DFT results

1. Ti2Ta2NbVC6 (Amm2), -4.5% uniaxial strain along [001]: DFT (LDA) calculated band gap E$_{g}$ 0.00 eV
2. Ga$_{2}$SiTe (P3m1), (0001) plane strained biaxially by +1%: hybrid DFT (HSE06) calculated band gap E$_{g}$ 0.15 eV
3. SrBaRu$_{2}$O$_{6}$ (P4/mmm), (001) plane strained biaxially by -1%: DFT-PBEsol calculated band gap E$_{g}$ 0.00 eV
4. BaCdS2 (R-3m), at 6 GPa: PBE0@PBE calculated band gap E$_{g}$ 3.75 eV
5. Si$_{2}$CN$_{4}$ (Aea2), (001) plane strained biaxially by +1.2%: GFN1-xTB (tight binding) calculated band gap E$_{g}$ 3.75 eV
6. hexagonal rhenium diboride, under 6 GPa pressure: TPSS calculated band gap E$_{g}$ 0.00 eV
7. zirconium(IV) selenide (P2$_{1}$/c): PW91 calculated band gap E$_{g}$ 0.19 eV; vs measured: ZrSe2 (P-3m1): band gap = 1.12 eV (single crystal, optical absorption)
8. TaVMoO8 (Cm), -1.5% biaxial strain in the (100) plane: DFT (r2SCAN) calculated band gap E$_{g}$ 1.32 eV
9. CuZnSe$_{2}$ (R3m), (0001) plane strained biaxially by -1%: DFT-PBE calculated band gap E$_{g}$ 0.00 eV
10. GeSiO4 (C2), +3% biaxial strain in the (010) plane, other dimensions held: hybrid DFT (HSE06) calculated band gap E$_{g}$ 5.39 eV
11. ScHf$_{2}$Nb (Pmm2), (001) plane strained biaxially by -1.5%: DFT-PBE calculated band gap E$_{g}$ 0.00 eV
12. Ag$_{3}$CuIn$_{8}$ (C222), under uniaxial strain of -1.6% in the [100] direction: DFT-PBE calculated band gap E$_{g}$ 0.00 eV
13. Pb2YNbO6 (Fm-3m), on the lattice of Ba2YNbO6: DFT-PBE calculated band gap E$_{g}$ 2.21 eV
14. W$_{3}$Pt (Pm$\bar{3}$m), cell parameters taken from Fe$_{3}$Pt: WC calculated band gap E$_{g}$ 0.00 eV
15. PbZnSSe (P3m1): WC calculated band gap E$_{g}$ 0.70 eV
16. Ru$_{4}$GeSi$_{3}$ (R3), (0001) plane strained biaxially by +1%: HSE06@PBE (remark: doubtful: the step to a band edge, which was taken from another method's bands, may not hold here) calculated band gap E$_{g}$ 0.26 eV
17. K$_{2}$SbNbO$_{6}$ (Pmm2), (100) plane strained biaxially by -2%: PBE0@PBE calculated band gap E$_{g}$ 3.41 eV
18. 3R-niobium(IV) sulfide (R3m), under +2.25% shear between [0001] and [11$\bar{2}$0]: vdW-DF-cx calculated band gap E$_{g}$ 0.00 eV; vs measured: unstrained NbS2 (2H, P63/mmc): band gap = 0 eV (a metal, no gap)
19. Bi$_{2}$Sb$_{2}$Te$_{3}$Se$_{3}$, sheet: HSE06@PBE calculated band gap E$_{g}$ 0.82 eV
20. potassium iodide (Fm$\bar{3}$m), under uniaxial strain of -1.5% in the [110] direction: DFT-PBEsol calculated band gap E$_{g}$ 3.83 eV; vs measured: unstrained KI (rocksalt, Fm-3m): band gap = 6.0 eV
21. Ti$_{2}$NbVS$_{8}$ (Pmmm), under +4.5% shear between [010] and [100]: hybrid DFT (HSE06) calculated band gap E$_{g}$ 0.00 eV
22. TaNbAl$_{4}$ (P2), cell parameters taken from TaNbSi$_{4}$: DFT-PBEsol calculated band gap E$_{g}$ 0.00 eV
23. Cs2MoHgF6 (Fm-3m): DFT (LDA) calculated band gap E$_{g}$ 0.00 eV
24. HfZrS$_{2}$Se$_{2}$ (P$\bar{3}$m1), uniaxial [1$\bar{1}$00] strain of +3%, laterally clamped: PBE+D3(BJ) calculated band gap E$_{g}$ 0.18 eV
25. LaLuAl2O6 (Imm2): PBE0@PBE calculated band gap E$_{g}$ 7.09 eV
26. alpha-trisilicon tetranitride (P31c), (0001) biaxial strain, ε$_{∥}$ = +1.5%, ε$_{⊥}$ = 0: HSE06@PBE calculated band gap E$_{g}$ 5.87 eV; vs measured: unstrained Si3N4 (P31c): optical gap = 5.6 eV (powder, diffuse reflectance edge)
27. CuAu-ordered GaAlAs$_{2}$ (P$\bar{4}$m2): DFT-PBE calculated band gap E$_{g}$ 0.85 eV
28. GeSi$_{2}$O$_{6}$ (C222), under uniaxial strain of +1.6% in the [001] direction: GLLB-SC calculated band gap E$_{g}$ 7.72 eV
29. rutile (titanium(IV) oxide), (001) plane strained biaxially by +0.75%: GW (G₀W₀@PBE) calculated band gap E$_{g}$ 3.24 eV; vs measured: unstrained TiO2 (rutile, P42/mnm): band gap = 3.0 eV (bulk)
30. Ta$_{3}$NbN$_{4}$ (C2): DFT (r2SCAN) calculated band gap E$_{g}$ 0.65 eV
31. A15 Nb3Pt (Pm-3n), at 8 GPa: DFT-PBE calculated band gap E$_{g}$ 0.00 eV; vs measured: Nb3Pt (A15, Pm-3n) at ambient pressure: band gap = 0 eV (a metal, no gap)
32. HfZrVN$_{3}$ (P3m1), under +6.75% shear between [11$\bar{2}$0] and [0001]: DFT-PBEsol (remark: doubtful) calculated band gap E$_{g}$ 0.00 eV